compound, symmetry, system, theory, remark, result, measured
tetragonal SrCuMnGe2, "I-4m2, No. 119", +1% uniaxial strain along [001], r²SCAN, -, "DOS within ~0.2 eV of EF 0.244 states/eV per atom; near-EF spin polarization 36.66 %; highest spin magnetic moment among all atomic sites 3.920 μB; orbital moment m_orb of the most strongly magnetic element 0.012 μB; energy relative to the unstrained structure 0.647 meV/atom; uniaxial stress (+ tensile, − compressive) 0.993 GPa", -
DyZnAl, P-62m, -, SevenNet-l3i5 (machine-learned potential), -, enthalpy of formation -0.47 eV atom⁻¹, -
orthorhombic CaAuAl, "Pnma, No. 62", -, WC, -, calculated band gap Eg 0.00 eV, -
cubic GaGeBi2, "Fm-3m, No. 225", -, GGA-PBEsol, -, enthalpy of formation 0.17 eV atom⁻¹, -
orthorhombic Fe3PtPd4, "Pmmm, No. 47", -, EAM (force field), -, minimum optical phonon frequency ω_min at the Γ point (imaginary modes negative) 62.82 cm-1, -
tetragonal MgAu5Sn, "P4/mmm, No. 123", -, BLYP, -, enthalpy of formation -0.29 eV atom⁻¹, -
monoclinic ZnSb2SeSCl2, "Cm, No. 8", -, GGA-PBEsol, -, extinction coefficient κ (λ = 193 nm) 1.714, -
C4H20Cl6Ir2O6, P-1, at 4 GPa, HSE06+D3, -, average volume per atom 9.5 A^3/atom, -
hexagonal CaPdO3, "P63/mmc, No. 194", at 4 GPa, DFT-LDA, -, calculated Eg (direct) 1.641 eV, -
tetragonal Au2CuZn, "P4/mmm, No. 123", -, DFT-LDA, -, DOS within ~0.2 eV of EF 0.276 states/eV per atom, -
monoclinic ordered ZrSe1.25S0.75, "Pm, No. 6", -, r²SCAN+D3(BJ), -, bulk elastic modulus 34 GPa, -
HgBrI, Cmc21, at 1 GPa, SG4, -, median ħω of optical transitions 5.301 eV, -
monoclinic Sn2PtS6, "C2/m, No. 12", -, DFT-LDA, -, calculated band gap Eg 1.29 eV, -
tetragonal Cu4Fe3Ni, "P-4m2, No. 115", -, SevenNet-l3i5 (machine-learned potential), -, c44 90.76 GPa; Hill-averaged Poisson ratio 0.353; polycrystalline longitudinal elastic wave velocity vl 4.990 km/s; S-wave velocity of the polycrystalline material 2.378 km/s; ΘD (elastic) 351.8 K, -
tetragonal ordered SrHf0.5Ti0.5O3, "P4/mmm, No. 123", at 7.5 GPa, GW (G0W0@r²SCAN), -, strong optical absorption onset E_onset at 10 μm⁻¹ 5.101 eV; reflectivity R(λ = 589 nm) 12.17 %; refractive index at 589 nm 2.071; extinction coefficient κ (λ = 589 nm) 0.000; refractive index at 193 nm 2.038; extinction coefficient κ (λ = 193 nm) 1.113, -
TiWCo5Pt, Pmm2, -, PET-OMat-S (machine-learned potential), -, Voigt–Reuss–Hill shear modulus 127.4 GPa; isotropic Young's modulus in the Voigt–Reuss–Hill (VRH) scheme 318.9 GPa; Hill-averaged Poisson ratio 0.252; polycrystalline longitudinal elastic wave velocity vl 5.594 km/s; S-wave velocity of the polycrystalline material 3.220 km/s; ΘD (elastic) 462.6 K, -
cubic PuB12, "Fm-3m, No. 225", -, r²SCAN, without LO-TO splitting, top zone-centre optical mode 1033 cm-1, -
triclinic C24H20ClNO2Te2, "P-1, No. 2", -, r²SCAN+D3(BJ), without LO-TO splitting, top zone-centre optical mode 3211 cm-1, -
orthorhombic Lu3NbO7, "Cmcm, No. 63", -, HSE, -, calculated Eg (direct) 4.305 eV; direction-averaged hole mass mh (harmonic mean) 2.291 m_e, "Lu3NbO7 (alloy, Fm-3m): band gap = 3.8 eV (absorption edge in optical transmission)"
hexagonal TaCo3, "P63/mmc, No. 194", -, SCAN, doubtful: it includes the strain energy of another functional's geometry, enthalpy of formation -0.12 eV atom⁻¹, -
beta-oxygen (O), -, at 0.5 GPa, HSE06+D3, -, mean NN distance 1.210 Å; shortest O–neighbor distance in the first coordination shell 1.210 Å; maximum first-shell bond length around oxygen 1.210 Å, -
tetragonal FePt2Ni, "I4/mmm, No. 139", -, RPA@PBEsol, doubtful: it includes the strain energy of another functional's geometry, enthalpy of formation -0.27 eV atom⁻¹, -
orthorhombic Ti3Ga4, "Immm, No. 71", +1% uniaxial strain along [100], r²SCAN, -, average volume per atom 15.8 A^3/atom, -
monoclinic ordered Cd0.6Zn0.4Se0.6Te0.4, "Cm, No. 8", -0.75% uniaxial strain along [100], r²SCAN, -, maximum first-shell bond length around selenium 2.683 Å; average lateral strain 0.238 %, -